Compound & Symmetry & System & measured & Functional & Remark & Result \\
\hline
InBiO2 & P63/mmc & - & - & r2SCAN & - & average volume per atom 16.8 Å3/atom \\
CdSb2PbO6 & R3 & - & - & LAK & - & calculated band gap Eg 1.58 eV \\
Mg3CdHg2S6 & C2/m & - & - & HSE06 & - & calculated band gap Eg 2.53 eV \\
Zr3TaC4 & Cmmm & - & - & BLYP & - & electronic density of states near the Fermi level (within about 0.2 eV) 0.227 states/eV per atom \\
ScCoPtAg & Pmmm & - & - & PBEsol & - & electronic density of states near the Fermi level (within about 0.4 eV) 0.781 states/eV per atom; spin polarization ratio near the Fermi energy -74.15 %; maximum zone-centre vibrational frequency of the computational cell 274.3 cm⁻¹; maximum atom-resolved spin moment 0.946 μB \\
CdMg3ZnS2Te3 & Cm & -0.8% biaxial strain in the (001) plane & - & HSE06 & - & calculated band gap Eg 2.13 eV \\
GaAl2N3 & I-4m2 & -4.5% uniaxial deformation along [001], cell otherwise fixed & - & PBEsol & - & elastic strain energy 19.29 meV atom⁻¹; uniaxial stress (+ tensile, − compressive) -12.69 GPa \\
Nb3Se2 & R-3m & - & - & HSE06 & - & E_f -0.26 eV per atom \\
YPtP & P-6m2 & - & - & PBEsol & - & electronic density of states near the Fermi level (within about 0.2 eV) 0.387 states/eV per atom; avg. Fermi velocity vF 5.382 10⁵ m/s; Drude plasma energy ħω_p averaged over directions 4.289 eV; basal-plane Drude plasma energy ħω_p 4.231 eV; ωp ∥ c 4.402 eV; direction-averaged ρλ 16.81 10⁻¹⁶ Ω m² \\
ScIrSn & F-43m & - & - & HSE06 & - & bulk modulus K 129 GPa \\
CuAu-ordered Ga2AsP & P-4m2 & 1 + 1 superlattice & - & MS2 & - & average volume per atom 21.8 Å3/atom \\
Hg3ZnTe4 & Pm & -3.6% [100] uniaxial strain & - & r2SCAN & - & elastic strain energy 8.546 meV atom⁻¹; uniaxial stress (+ tensile, − compressive) -2.253 GPa \\
MoW5Ru2C2N2 & C2 & - & - & r2SCAN & - & theoretical density 14.50 g/cc; average nearest-neighbor distance 2.091 Å; lattice parameter along the a axis 5.900 Å; lattice parameter b 8.356 Å; unit-cell parameter c 5.900 Å; interaxial angle β in the conventional cell 90.93 ° \\
MgCu2Zn3 & Cmmm & - & - & SevenNet-l3i5 (machine-learned potential) & - & maximum zone-centre vibrational frequency of the computational cell 285.6 cm⁻¹ \\
Ti2NbAl3 & Cmmm & - & - & LDA & - & average volume per atom 15.5 Å3/atom \\
YV2Sn2 & I4/mmm & - & - & SevenNet-0 (machine-learned potential) & without LO-TO splitting & top zone-centre optical mode 219 cm⁻¹ \\
alpha-Sn & - & - & Sn (diamond cubic (alpha-Sn), Fd-3m): highest zone-centre phonon = 198 cm⁻¹ (film, 300 K, Raman spectroscopy) & GFN1-xTB (tight binding) & without LO-TO splitting & top zone-centre optical mode 213 cm⁻¹ \\
TiNbMo3 & R3m & - & - & r2SCAN & - & (ρλ)_c 10.90 10⁻¹⁶ Ω m² \\
RbN3 & P4/mmm & - & - & PBEsol & - & frequency of the lowest Γ-point optical mode (negative values denote imaginary frequencies) 96.61 cm⁻¹; mean electronic dielectric constant ε∞ 2.535; polarization-averaged long-wavelength refractive index 1.592; linear birefringence (e-ray index minus o-ray index) 0.411 \\
BaAgZn2 & Fm-3m & - & - & WC & - & average volume per atom 23.0 Å3/atom \\
LiTi2As3 & P-4m2 & - & - & r2SCAN & - & theoretical density 5.546 g/cc; average nearest-neighbor distance 2.590 Å; lattice parameter along the a axis 3.600 Å; unit-cell parameter c 7.564 Å; mean bond length between the Li site and its 8 nearest neighbours 2.666 Å \\
InAl4N2As3 & I-4m2 & at the lattice parameters of GaAl4N2As3 & - & PET-OMAD-S (machine-learned potential) & - & frequency of the lowest Γ-point optical mode (negative values denote imaginary frequencies) 35.60 cm⁻¹ \\
bcc V & - & - & volume = 13.78 Å³/atom (diffraction) & r2SCAN & - & average volume per atom 13.2 Å3/atom \\
Sc3Hf2AlRh6 & Immm & -3.6% biaxial strain in the (010) plane & - & MACE-MPA-0 (machine-learned potential) & - & frequency of the lowest Γ-point optical mode (negative values denote imaginary frequencies) 66.85 cm⁻¹ \\
In2S2Se & I41md & - & - & PBEsol & - & average volume per atom 30.5 Å3/atom \\
infinite-layer LaNiO2 & - & - & - & LDA & - & average volume per atom 12.4 Å3/atom \\
Zn3MoO6 & R3 & - & - & AM05 & - & mean electronic dielectric constant ε∞ 6.125; polarization-averaged long-wavelength refractive index 2.475; linear birefringence (e-ray index minus o-ray index) -0.116 \\
TaNi2B2 & I4/mmm & at the lattice parameters of HfNi2B2 & - & PBEsol & - & phonon-induced electrical resistivity parallel to the basal plane at 300 K 26.99 μΩ-cm; phonon contribution to the c-axis resistivity at 300 K 10.10 μΩ-cm; electron-phonon coupling constant λ 0.373; electron mean free path λ (300 K) 6.161 nm \\
LaH2I & R-3m & - & - & rVV10 & without LO-TO splitting & top zone-centre optical mode 1021 cm⁻¹ \\
CoPt7 & I4/mmm & - & - & HSE06 & - & electronic density of states near the Fermi level (within about 0.2 eV) 0.665 states/eV per atom; spin polarization ratio near the Fermi energy -2.08 %; maximum atom-resolved spin moment 2.540 μB \\
In3GaP4 & Amm2 & - & In0.75Ga0.25P (P63mc): band gap = 1.6 eV (nanostructure, 10 K, photoluminescence assigned to band-to-band emission) & LDA & - & calculated band gap Eg 0.57 eV \\
SnHfO3 & R3m & - & - & r2SCAN & - & average volume per atom 14.4 Å3/atom \\